Computed values

| crystal | space group | case | expt. | functional | remark | CBM effective mass [m₀] |
|---|---|---|---|---|---|---|
| C4F6 | R-3m | - | - | HSE06+D3(BJ) | doubtful | 4.07 |
| InS (indium(II) sulfide) | P6_3/mmc | - | InS (orthorhombic, Pnnm): electron mass = 0.4 m_e | HSE06+D3 | - | 0.20 |
| C8H8OS2 | P-1 | - | - | TASK | doubtful: the cell may not be fully relaxed | 5.21 |
| MgSiSe3 | C2/c | - | - | r²SCAN | - | 0.27 |
| InB3N4 | Amm2 | - | - | r²SCAN | doubtful: two programs disagree under PBEsol | 0.39 |
| SnZrO3 | P4mm | -1% uniaxial strain along [110] | - | r²SCAN | - | 0.33 |
| Te2SeSO8 | Cm | -2.4% strain along [100], no Poisson relaxation | - | mBEEF | - | 0.59 |
| rhombohedral BiAlO3 | R3c | +1% (10-10) biaxial strain | - | PBEsol | - | 0.38 |
| Pb2ZnSn3S6 | C2/m | same cell size and shape as Pb2CdSn3S6 | - | r²SCAN | - | 0.20 |
| CsBrF6 (cesium hexafluorobromate(V)) | R-3m | - | - | HSE06 | doubtful | 1.84 |
| K3Na2AuO2Te | P-4m2 | -2% (001) biaxial strain | - | HSE06 | - | 1.00 |
| LuOBr | Pmmn | on the lattice of ScOBr | - | rev-vdW-DF2 | - | 0.87 |
| hexagonal diamond elemental silicon | P6_3/mmc | - | Si (Fd-3m): electron mass = 0.26 mₑ (a conductivity mass) | LDA | doubtful: the gap is so narrow that the bands may be inverted | 0.27 |
| layered lithium niobite | - | - | - | PBEsol | doubtful | 1.69 |
| Al2Se3 (dialuminum triselenide) | I4_1md | - | - | TASK | - | 0.39 |
| C2N2Se | Cmce | - | - | r2SCAN+D3(BJ) | - | 1.29 |
| Na3Ba3As2Bi | P-62m | at p = 4.5 GPa | - | HSE06 | - | 0.27 |
| Pb2MgSe3 | Immm | +2% biaxial strain in the (001) plane | - | LDA | doubtful | 0.18 |
| La2CrAlO6 | P4/mmm | - | - | r2SCAN+rVV10 | not the ground state | 0.63 |
| CH6BF4N3 | R3m | at p = 1 GPa | - | r2SCAN+D3(BJ) | - | 2.23 |
| HfTeHI | R3m | sheared by +2.25% between the [1-100] and [0001] axes | - | SOGGA11 | doubtful | 0.74 |
| MgCd3Zn2S6 | P3m1 | -1% (11-20) biaxial strain | - | HSE06 | - | 0.21 |
| Pb2AlNbO6 | Fm-3m | +1.2% [110] uniaxial strain | - | optB88-vdW | - | 0.59 |
| kyanite (Al2SiO5) | P-1 | -1% biaxial strain in the (001) plane | - | PBEsol | doubtful: a label or description may not fit the structure that was computed | 0.41 |
| CaHfN2 | P4/nmm | - | - | vdW-DF-cx | doubtful | 0.32 |
| GaBr2I | C2/m | on the lattice of ScBr2I | - | rev-vdW-DF2 | - | 0.32 |
| InAl5As3P3 | P3m1 | - | - | HSE06 | - | 0.32 |
| anatase titanium(IV) oxide | - | - | electron mass = 1 m_e (anatase, approximate) | vdW-DF-cx | - | 0.55 |
| C6H14N8NiO2 | P2_1/c | at p = 8 GPa | - | rev-vdW-DF2 | doubtful | 4.10 |
| Bi2TlS4Cl | C2/m | at p = 1.5 GPa | - | mBEEF | - | 0.34 |
| LiSb3O4Br2 | Amm2 | - | - | r2SCAN+D4 | - | 0.58 |
| ZnS (zinc(II) sulfide) | Cmcm | - | ZnS (phase not stated): electron mass = 0.27 m_e | mBJ | - | 0.60 |